First-principles data

crystal & symmetry & case & functional & remark & result & measured \\
\hline
PbSi7 & I-42m & - & DFT (LDA) & - & average volume per atom 21.8 A^3/atom & - \\
GePb₂ & #119 & - & DFT-PBE & - & bulk modulus 31 GPa & - \\
K2MnS2 & Ibam & - & DFT (LDA) & - & magnetic moment per atom 1.00 μB/atom & - \\
hexagonal boron nitride & - & -1% uniaxial deformation along [1-100] & rev-vdW-DF2 & - & average volume per atom 8.9 A^3/atom & unstrained BN (P63/mmc): volume 9.04 Å³/atom (diffraction) \\
NaCl-type gallium(III) arsenide & - & - & PBEsol+D3 & - & average volume per atom 18.4 A^3/atom & GaAs (F-43m): volume 22.59 Å³/atom (diffraction) \\
TaNb3N4 & P-6m2 & - & PET-OMAD-S (machine-learned potential) & - & lowest optical-branch frequency at the BZ center (negative for an imaginary mode) 108.8 cm-1 & - \\
Ni₃Co₄Fe₇ & #123 & - & PET-OMat-S (machine-learned potential) & - & average volume per atom 11.5 A^3/atom & - \\
anti-rutile dititanium nitride & - & +1.5% uniaxial deformation along [100] & DFT-PBE & - & DOS within ~0.2 eV of EF 0.493 states/eV per atom; ΔE vs. the undeformed cell 1.529 meV per atom; uniaxial normal stress (compression negative) 2.596 GPa & - \\
HfTi2VO8 & Cmmm & - & DFT-PBEsol & doubtful: the average over energy may be far from the value at the Fermi level itself, and can even change the other way & DOS within ~0.4 eV of EF 0.269 states/eV per atom; near-EF spin polarization 92.51 % & - \\
InGaSSe & - & sheet, -1% biaxial strain in its plane & DFT-r2SCAN & - & electron affinity (EA) 3.99 eV & - \\
TiWO5 & Pmm2 & -0.8% uniaxial strain along [010] & DFT-r2SCAN & - & maximum distance from Ti to its first-shell neighbors 1.796 Å; mean strain normal to the load axis 0.191 % & - \\
ZnIn2GeO6 & P-6m2 & - & DFT-PBE & - & volumetric mass density 6.169 g/cm³; mean NN distance 1.981 Å; cell parameter a 3.424 Å; c-axis lattice parameter 12.29 Å; mean Ge-site bond distance (CN = 5) 1.909 Å & - \\
AgAl₂Sr & #123 & - & PET-OMat-S (machine-learned potential) & without LO-TO splitting & highest optical phonon frequency at Γ 250 cm-1 & - \\
Al₃In₂Sc₂N₇ & #160 & (0001)-plane biaxial strain: +1.5% & DFT-PBEsol & - & cell parameter a 3.124 Å; c-axis lattice parameter 52.70 Å; volumetric mass density 5.574 g/cm³; mean NN distance 2.168 Å; minimum distance from Al to its nearest neighbors 2.109 Å; maximum distance from Al to its first-shell neighbors 2.143 Å & - \\
SnPdAg₂ & #6 & - & SevenNet-0 (machine-learned potential) & - & lowest optical-branch frequency at the BZ center (negative for an imaginary mode) 31.78 cm-1 & - \\
BiSbTa2O4S4 & - & sheet & WC & - & calculated Eg (direct) 2.123 eV & - \\
MgB₂HfO₆ & #148 & - & GW (G0W0@PBE) & - & calculated Eg (direct) 7.686 eV & - \\
NaZnF3 & Pnma & - & DFT-r2SCAN & doubtful & mh* (harmonic average over directions) 1.613 m_0 & - \\
In2GaAlO6 & Cm & -2% uniaxial strain along [010] & DFT-PBEsol & - & mh* (harmonic average over directions) 2.801 m_0; ΔE vs. the undeformed cell 3.620 meV per atom; uniaxial normal stress (compression negative) -4.800 GPa & - \\
lutetium trifluoride (LuF₃) & #165 & uniaxial strain ∥ [0001]: +3.6%, transverse dimensions constant & HSE06@PBE & - & calculated Eg (direct) 10.33 eV & - \\
germanium monosulfide (GeS) & #186 & - & DFT (LDA) & - & average volume per atom 20.4 A^3/atom & GeS (Pnma): volume 20.48 Å³/atom (diffraction) \\
Li2PbNAs & P4/mmm & -1% biaxial strain in the (001) plane & DFT-PBE & - & DOS within ~0.2 eV of EF 0.556 states/eV per atom; ΔE vs. the undeformed cell 1.670 meV per atom; mean in-plane stress σ∥ (positive = tensile) -1.477 GPa & - \\
Mo₃W₄ & #42 & (001)-plane biaxial strain: -1% & PET-OMAD-S (machine-learned potential) & - & average volume per atom 15.4 A^3/atom & - \\
Al₂GaScN₄ & #111 & (001)-plane biaxial strain: +1.6% & DFT-PBEsol & - & εs 10.6 & - \\